First-principles data

Task: estimate the SevenNet-l3i5 (machine-learned potential) result for Rb2PdH4 (space group P42/mnm).
Answer: formation energy -0.27 eV/atom

Task: estimate the MS-B86bl result for Sc4HfRu (space group P4/mmm) (remark: doubtful: it includes the strain energy of another functional's geometry).
Answer: formation energy -0.20 eV/atom

Q: What does LDA give for GeSiCSn (space group Pmm2) (remark: doubtful: it includes the strain energy of another functional's geometry)?
A: The formation energy is 0.50 eV/atom.

Q: What does WC give for Mg6Ga5N (space group R-3c) (remark: doubtful: it includes the strain energy of another functional's geometry)?
A: The formation energy is -0.28 eV/atom.

Q: What does PBEsol give for Mn2Rh3Ge (space group Cmmm)?
A: The formation energy is -0.30 eV/atom.

Task: estimate the r2SCAN+rVV10 result for MnFe4Co2 (space group R3m) (remark: doubtful: it includes the strain energy of another functional's geometry).
Answer: formation energy 0.09 eV/atom

Q: What does HSE06 give for WMo4Si3 (space group I4/mcm) (remark: doubtful: it includes the strain energy of another functional's geometry)?
A: The formation energy is -0.36 eV/atom.

Task: estimate the MS-B86bl result for CuSbS2 (space group C2/c) (remark: doubtful: it includes the strain energy of another functional's geometry).
Answer: formation energy 0.00 eV/atom
When CuSbS2 (Pnma) is measured, the formation enthalpy is -126.9 kJ/mol (powder, 298 K, EMF with a Cu+ solid electrolyte).

Task: estimate the PBEsol result for VRu3Ge2 (space group P4/mmm).
Answer: formation energy -0.30 eV/atom

Task: estimate the r2SCAN+rVV10 result for Hf2ZrNi2Si3 (space group C2/m).
Answer: formation energy -0.94 eV/atom

Q: What does r2SCAN+D3(BJ) give for In4Sn4BiSb3 (space group P-43m) (remark: doubtful: it includes the strain energy of another functional's geometry)?
A: The formation energy is 0.19 eV/atom.

Task: estimate the HSE06 result for Pd8Ga2Ge (space group Immm) (remark: doubtful: it includes the strain energy of another functional's geometry).
Answer: formation energy -0.63 eV/atom

Task: estimate the BLYP result for Nb2Ru (space group P-3m1) (remark: doubtful: it includes the strain energy of another functional's geometry).
Answer: formation energy -0.18 eV/atom

Task: estimate the LDA result for TiMo2Si3Ge3 (space group C2) (remark: doubtful: it includes the strain energy of another functional's geometry).
Answer: formation energy -0.43 eV/atom

Task: estimate the rev-vdW-DF2 result for Y3In2N5 (space group Immm) (remark: doubtful: it includes the strain energy of another functional's geometry).
Answer: formation energy -1.07 eV/atom

Task: estimate the LDA result for InBiO2 (space group R-3m) (remark: doubtful: it includes the strain energy of another functional's geometry).
Answer: formation energy -1.45 eV/atom